Computed values

Compound	Symmetry	Case	experimental value	Theory	Remark	Result
cubic ZrO2	Fm-3m	-	-	GGA-PBE	-	orientationally averaged effective hole mass (harmonic average) 0.712 m₀
WMoS₃Te	No. 156	-	-	PBE+D3(BJ)	-	lattice parameter a 3.232 angstrom; c lattice constant 12.45 angstrom; calculated density 7.423 g/cc; average distance from each atom to its closest neighbor 2.462 angstrom
ZnCl₂	No. 166	at 1.5 GPa	-	WC	-	calculated band-gap energy 4.08 eV
cubic Gd₂O₃	-	-	volume 15.80 Å³/atom (293 K, diffraction)	CHGNet 0.3.0 (machine-learned potential)	-	V/N 16.0 Å³ per atom
Sn₂Ge₃SiN₈	No. 8	-	-	PET-OMAD-S (machine-learned potential)	-	VRH shear modulus G 142.0 GPa; isotropic Young's modulus in the Voigt–Reuss–Hill (VRH) scheme 347.8 GPa
C15 ZrZn₂	-	-	-	MACE-MPA-0 (machine-learned potential)	without LO-TO splitting	top zone-centre optical mode 190 1/cm
Mn₃Ga	No. 11	+1% biaxial strain in the (010) plane	unstrained Mn3Ga (tetragonal DO22, I4/mmm): band gap 0 eV (a metal, no gap)	r²SCAN	-	calculated band-gap energy 0.00 eV
HfTaNbC₃	No. 107	-	-	GGA-PBEsol	-	DOS near EF (about ±0.2 eV) 0.310 states/eV per atom; free-carrier plasma energy averaged over all directions 6.447 eV; ħω_p,ab 6.307 eV; c-axis Drude plasma frequency 6.720 eV; bulk resistivity × MFP, directional mean 9.233 10⁻¹⁶ Ω m²; ρ0λ within the basal plane 9.592 10⁻¹⁶ Ω m²
AuTe₂I	No. 51	+1.5% shear strain between [010] and [100]	-	GGA-PBEsol	-	total energy per atom referenced to zero strain 0.125 meV per atom; stress in shear 0.088 GPa
In₂Ga₅P₇	No. 160	+3% uniaxial strain along [1-100]	-	r²SCAN	-	calculated band-gap energy 1.11 eV
Ge₂SbGaTe₅	No. 156	+2.4% biaxial strain in the (0001) plane, other dimensions held	-	rev-vdW-DF2	-	average distance from each atom to its closest neighbor 2.961 angstrom; shortest Ga–X distance (X in the first shell) 2.815 angstrom; longest Ga bond length in the first coordination shell 3.155 angstrom
Ni₃Sb₂PCl	No. 5	-3% uniaxial strain along [001]	-	GGA-PBEsol	-	lattice parameter a 10.89 angstrom; b lattice parameter 7.824 angstrom; c lattice constant 7.458 angstrom; calculated density 7.033 g/cc; average distance from each atom to its closest neighbor 2.297 angstrom; shortest Ni–X distance (X in the first shell) 2.135 angstrom
ferroelectric LiTaO₃	No. 161	+2.4% biaxial strain in the (0001) plane	-	GLLB-SC	doubtful	me* 1.27 m₀
ZrHf₃O₈	No. 65	-	-	GGA-PBEsol	-	orientationally averaged effective hole mass (harmonic average) 1.998 m₀
CsBiZr₂O₆	No. 123	-	-	MACE-MPA-0+D3(BJ) (machine-learned potential)	-	V/N 14.8 Å³ per atom
Li₄Ag₂ZnSn	No. 160	on the lattice of Li4Ag2ZnGe	-	GGA-PBEsol	-	average distance from each atom to its closest neighbor 2.622 angstrom; avg. NN distance at the Sn site (8 neighbors) 2.724 angstrom